Calculated properties

Y₂CuZnAs₂O₂ (space group P-4m2, #115); DFT-LDA; density of states within about 0.2 eV of the Fermi level 0.189 states/eV per atom
Hf3NbN4 (space group I4/mmm); HSE12s; volume 11.3 Å³/atom
Nb₂PtNi (space group I4/mmm, #139); PET-OMat-S (machine-learned potential); formation energy -0.40 eV/atom
Nb₂BC (space group Amm2, #38); MACE-MPA-0 (machine-learned potential) (remark: without LO-TO splitting); highest zone-center phonon frequency 567 cm-1
F (space group I4/m, #87), at 0.5 GPa; PBEsol+D3(BJ); volume 13.6 Å³/atom
Cl3F (space group Cmc21), at 4 GPa; PET-OMAD-S+D3(BJ) (machine-learned potential); volume 18.1 Å³/atom
InAlP₂ (space group P3m1, #156), -2.25% uniaxial strain along [0001]; DFT-LDA; volume 22.0 Å³/atom
MnIr₂ (space group Cmmm, #65), +2.4% uniaxial strain along [010]; BEEF-vdW; net magnetic moment 0.85 μB/atom
Mg₂AuAg (space group P4/mmm, #123); DFT-LDA; volume 16.8 Å³/atom
NiCuP₂ (space group P-3m1, #164); HSE; calculated band gap 0.00 eV
NbAu₂ (space group I4/mmm, #139); BLYP; density of states within about 0.2 eV of the Fermi level 0.719 states/eV per atom; mean Fermi velocity 5.992 10⁵ m/s
Sr₂AgGa (space group Amm2, #38); MACE-MPA-0 (machine-learned potential) (remark: doubtful: it relaxed to a cell whose proportions differ from the given one's by over 8%); volume 31.6 Å³/atom
MoPd₅ (space group Cmmm, #65); MACE-MPA-0 (machine-learned potential) (remark: without LO-TO splitting); highest zone-center phonon frequency 197 cm-1
zircon-type ZrSiO₄, +4.5% biaxial strain in the (110) plane; LC-ωPBE; calculated band gap 11.80 eV; vs lab value: unstrained ZrSiO4 (I41/amd): band gap = 7.1 eV (estimate from synchrotron-excited luminescence spectra)
Al₂PNbO₈ (space group Cmmm, #65); r²SCAN+D3(BJ); mean electron effective mass 1.07 m_e
Y₃Ru₂In (space group P4/mmm, #123), -1% biaxial strain in the (110) plane; r²SCAN; lowest optical phonon at the zone centre (negative if imaginary) 64.45 cm⁻¹
Cs₂ZnCl₄ (space group I4/mmm, #139); PBE0; calculated band gap 5.54 eV
W2RhNi (space group Pmm2); optB86b-vdW; volume 13.9 Å³/atom
Pb₆SSe₅ (space group C2/m, #12); HSE; lattice constant a 7.518 Å; lattice constant b 13.03 Å; lattice constant c 7.519 Å; density 7.992 g/cm³; mean distance to the nearest neighbour 3.037 Å; β of the conventional cell 109.5 °
half-Heusler TaCoSn (space group F-43m, #216); r²SCAN; hole mass (harmonic mean over directions) 1.196 m_e; shear modulus (Hill average) 94.81 GPa; Young's modulus (Hill average) 242.1 GPa; elastic constant C11 334.9 GPa; elastic constant C12 103.7 GPa
Sc₄Co (space group I4/m, #87), +0.5% biaxial strain in the (100) plane; HSE; calculated band gap 0.00 eV
MoRh₅ (space group P-62m, #189); r²SCAN; calculated band gap 0.00 eV
Ba2LaRuO6 (space group R-3), +1.5% biaxial strain in the (0001) plane, other dimensions held; HISS (remark: not the ground state); calculated band gap 3.24 eV
Zn₃STe₂ (space group Imm2, #44); PET-MAD-S 1.6 (machine-learned potential); lowest optical phonon at the zone centre (negative if imaginary) 59.63 cm⁻¹
BaCaAu₂Zn₂ (space group P-3m1, #164); PET-MAD-S 1.6 (machine-learned potential) (remark: without LO-TO splitting); highest zone-center phonon frequency 187 cm-1
Pt₃Te₂Se₄ (space group Cm, #8); rVV10; density of states within about 0.4 eV of the Fermi level 0.350 states/eV per atom; shear modulus (Hill average) 30.54 GPa; Young's modulus (Hill average) 77.57 GPa; highest zone-centre vibration of the computed cell 190.5 cm⁻¹; Poisson's ratio (Hill average) 0.270
ZrTa₂TiB₄ (space group Pmm2, #25); r²SCAN; formation energy -0.84 eV/atom
YCd₂SbO₆ (space group R3, #146); evGW0@r²SCAN; calculated smallest direct gap 3.865 eV
SrMg₂TeO₆ (space group R-3, #148), at 5 GPa; GGA-PBEsol (remark: without LO-TO splitting); highest zone-center phonon frequency 752 cm-1
γ''-NbNi3 (space group I4/mmm), +0.5% uniaxial strain along [110]; r²SCAN; lowest optical phonon at the zone centre (negative if imaginary) 181.3 cm⁻¹
W₅Ru (space group Cmmm, #65); r²SCAN; density 18.09 g/cm³; mean distance to the nearest neighbour 2.710 Å; lattice constant a 4.459 Å; lattice constant b 9.432 Å; lattice constant c 4.453 Å; mean distance from the Ru site to its 14 nearest neighbours 2.912 Å
TiNb (space group Pm-3m, #221); mBEEF; density of states within about 0.2 eV of the Fermi level 1.932 states/eV per atom; mean Fermi velocity 3.953 10⁵ m/s